Calculated properties

crystal, symmetry, system, functional, volume [Å³/atom], lab value
Sb, P6/mmm, -, DFT (PBEsol), 27.9, Sb (R-3m): volume 30.14 Å³/atom (diffraction)
SrZn3O4, R-3m, -, SevenNet-l3i5+D3(BJ) (machine-learned potential), 11.4, -
TiHfCN, P4/mmm, -0.8% strain applied along the [001] axis, DFT (PBE), 11.1, -
KC, I4_1/acd, -, DFT (PBEsol), 25.7, volume 26.00 Å³/atom (diffraction)
alpha′-NaV2O5, -, P = 12 GPa, DFT (PBEsol), 9.8, "NaV2O5 (Pmmn) at ambient pressure: volume 12.25 Å³/atom (295 K, diffraction)"
ordered HfS1.5Se0.5, P3m1, -, PET-OMat-S+D3(BJ) (machine-learned potential), 22.2, -
SnSi11, Cm, at 8 GPa, MACE-MPA-0 (machine-learned potential), 21.0, -
InGa3AlAs5, C2, C2 order with 40% unlike pairs, DFT (PBEsol), 23.8, -
GaAl2Sb3, P3m1, (10-10) in-plane biaxial strain of +2.4%, r²SCAN+D3(BJ)-ATM+SOC, 29.9, -
Fe2Ni, Fd-3m, -, MACE-MPA-0 (machine-learned potential), 11.8, -
RuPdGe2, Pmn21, -, PET-OMat-S (machine-learned potential), 15.7, -
YNbTe2, P-3m1, -, DFT (PBE), 24.9, -
ZnPbSi, P6_3/mmc, -, MACE-MPA-0 (machine-learned potential), 22.3, -
Ag2CuAl, I-4m2, -, EAM (force field), 15.8, -
rhombohedral Al4C3, R-3m, +0.8% biaxial strain in the (0001) plane, PBE+D3, 11.5, unstrained Al4C3 (R-3m): volume 11.42 Å³/atom (diffraction)
ordered Ga0.2Al0.8P0.6As0.4, Imm2, (001) in-plane biaxial strain of +1%, DFT (PBE), 22.1, -
calcite-type aluminum orthoborate, -, -, vdW-DF-C09, 8.0, volume 7.91 Å³/atom (diffraction)
ordered In0.6Ga0.4P0.6As0.4, R3m, P = 1 GPa, r²SCAN+D4, 24.0, -
2H β-gallium selenide, -, -, PBE+D4, 24.2, volume 24.13 Å³/atom (diffraction)
ordered CsCl0.8I0.2, P4/mmm, -, DFT (PBE), 46.0, -
NiAs-type platinum monobismuthide, -, -, r2SCAN meta-GGA, 23.1, volume 22.13 Å³/atom (diffraction)
CuO, P42/mmc, -, DFT (PBEsol), 10.7, CuO (C2/c): volume 10.11 Å³/atom (diffraction)
MgSnGe2Sb4, Cm, +3% strain applied along the [010] axis, MACE-MPA-0 (machine-learned potential), 27.1, -
AlMoCo2, Cmmm, -, PET-OMat-S (machine-learned potential), 12.5, -